HSE06@PBE predicts that GeSi3 [Pm] has a theoretical maximum bandgap in the neighbourhood of the Fermi energy of 1.049 eV and a theoretical HOMO-LUMO gap of 1.049 eV.
HSE06@PBE predicts that a neutral O vacancy (site 2 of 3) in Ta2O5 [Cmmm] (28-atom cell) has a theoretical maximum bandgap in the neighbourhood of the Fermi energy of 2.514 eV and a theoretical HOMO-LUMO gap of 1.500 eV. Measurements on Ta2O5 (phase not stated) find a band gap of 4.0 eV (n-type).
HSE06 predicts that a neutral O vacancy defect (v_O) (3-fold site) in baddeleyite-type hafnium oxide (cell size N_atoms = 24) has a theoretical maximum bandgap in the neighbourhood of the Fermi energy of 3.402 eV and a theoretical HOMO-LUMO gap of 1.975 eV. Measurements on undoped HfO2 (P21/c) find a band gap of 5.9 eV.
PBE+U gives a Pb atom occupying a Li lattice site (Pb_Li) (6-fold site) in rhombohedral NbLi₂SbO₆ [R3, rhombohedral] (1 out of 8) a theoretical maximum bandgap in the neighbourhood of the Fermi energy of 1.349 eV and a theoretical HOMO-LUMO gap of 0.000 eV.
PBE predicts that Mg2Cd3Te5 [Cm] has a theoretical maximum bandgap in the neighbourhood of the Fermi energy of 1.215 eV and a theoretical HOMO-LUMO gap of 1.215 eV. Measurements on Cd0.6Mg0.4Te (alloy, F-43m) find a band gap of 2.35 eV (film, 5 K).
PBE+D3(BJ) gives monoclinic ZnMg₂O₃ [P2/m, monoclinic] a theoretical maximum bandgap in the neighbourhood of the Fermi energy of 2.663 eV and a theoretical HOMO-LUMO gap of 2.663 eV.
r2SCAN gives monoclinic cesium dihydrogen phosphate [P2₁/m, monoclinic] a theoretical maximum bandgap in the neighbourhood of the Fermi energy of 5.984 eV and a theoretical HOMO-LUMO gap of 5.984 eV.
HSE06@PBE gives monoclinic GaIn₃Se₂S₂ [Pm, monoclinic] a theoretical maximum bandgap in the neighbourhood of the Fermi energy of 2.250 eV and a theoretical HOMO-LUMO gap of 2.250 eV.
PBEsol gives monoclinic Cd₄CaSrP₄ [C2/m, monoclinic] a theoretical maximum bandgap in the neighbourhood of the Fermi energy of 0.805 eV and a theoretical HOMO-LUMO gap of 0.805 eV.
LDA predicts that Sc substituting for La in LaYAl2O6 [Imm2] (1 in 4) has a theoretical maximum bandgap in the neighbourhood of the Fermi energy of 3.773 eV and a theoretical HOMO-LUMO gap of 3.773 eV.
PBE predicts that a neutral Te vacancy defect (v_Te) in rhombohedral AgBiSeTe [R3m, rhombohedral] (cell size N_atoms = 28) has a theoretical maximum bandgap in the neighbourhood of the Fermi energy of 0.501 eV and a theoretical HOMO-LUMO gap of 0.501 eV.
PBEsol0 predicts that GeSi7 [Pm] has a theoretical maximum bandgap in the neighbourhood of the Fermi energy of 1.463 eV and a theoretical HOMO-LUMO gap of 1.463 eV.
PW91 gives a neutral Y antisite on the Ta site (Y_Ta) in M'-type yttrium tantalate (cell size N_atoms = 24) a theoretical maximum bandgap in the neighbourhood of the Fermi energy of 3.586 eV and a theoretical HOMO-LUMO gap of 0.222 eV. In the lab, undoped YTaO4 (P2/c) shows a band gap of 5.1 eV (powder, absorption edge and luminescence excitation).
PBEsol gives a Zr atom occupying a Ge lattice site (Zr_Ge) (6-fold site) in γ-germanium nitride (1 out of 12) a theoretical maximum bandgap in the neighbourhood of the Fermi energy of 1.326 eV and a theoretical HOMO-LUMO gap of 1.326 eV.
LDA gives N substituting for O (site 2 of 4) in HfSi3O8 [P2/m] (12.5% N) a theoretical maximum bandgap in the neighbourhood of the Fermi energy of 0.842 eV and a theoretical HOMO-LUMO gap of 0.000 eV.
HSE06@PBE gives tetragonal Cd₂SSe [P4̄m2, tetragonal] a theoretical maximum bandgap in the neighbourhood of the Fermi energy of 1.492 eV and a theoretical HOMO-LUMO gap of 1.492 eV.